Crystal & Space group & Case & Method & Magnetic moment per atom [Bohr magnetons per atom] & experimental value \\
\hline
CdMnTe2 & Cm & - & HSE06 & 0.00 & - \\
FeAu & R$\bar{3}$m, no. 166 & constrained to the NiFe lattice & LDA & 1.01 & - \\
Ru$_{2}$PbSrO$_{6}$ & Pmn2$_{1}$, no. 31 & - & GGA-PBE & 0.36 & - \\
Mn$_{2}$Rb$_{6}$O$_{5}$ & C2/m, no. 12 & - & r²SCAN & 0.00 & - \\
PdNi & R$\bar{3}$m, no. 166 & - & GGA-PBE & 0.50 & - \\
V$_{2}$ZrHfS$_{8}$ & P2/m, no. 10 & sheared by +6.75% between the [010] and [100] axes & PBE+D3(BJ) & 0.17 & - \\
CrCTe & Pmn21 & +2% biaxial strain in the (010) plane & GGA-PBE & 0.72 & - \\
L10 PtCo & - & - & GGA-PBE & 1.11 & net moment 1.2 μB/atom \\
AgCoCa$_{2}$ & P4/mmm, no. 123 & (001) in-plane biaxial strain of +1% & GGA-PBEsol & 0.16 & - \\
FeCo2Pt & P2/m & - & LDA & 1.54 & - \\
lithium ferrophosphate (LiFePO$_{4}$) & Fdd2, no. 43 & - & GGA-PBE & 0.57 & LiFePO4 (orthorhombic olivine, Pnma): saturation moment per atom 0.6286 μB (single crystal, in a saturating field, 5 K, pulsed-field magnetization) \\
Co$_{2}$RhPt & R$\bar{3}$m, no. 166 & - & GGA-PBEsol & 1.16 & - \\
NiWO4 & P2/c & - & HSEsol & 0.33 & - \\
cesium nickel trichloride (CsNiCl$_{3}$) & P6$_{3}$/mmc, no. 194 & uniaxial strain ε = +2.4% along [0001] & PBEsol+U & 0.40 & - \\
Ni$_{3}$CoFe$_{2}$B$_{6}$ & Amm2, no. 38 & (010) in-plane biaxial strain of -0.75% & GGA-PBEsol & 0.18 & - \\
bcc iron & Im$\bar{3}$m, no. 229 & (001) in-plane biaxial strain of -1% & GGA-PBE & 2.17 & unstrained Fe (Im-3m): saturation moment per atom 2.22 μB (from saturation magnetisation) \\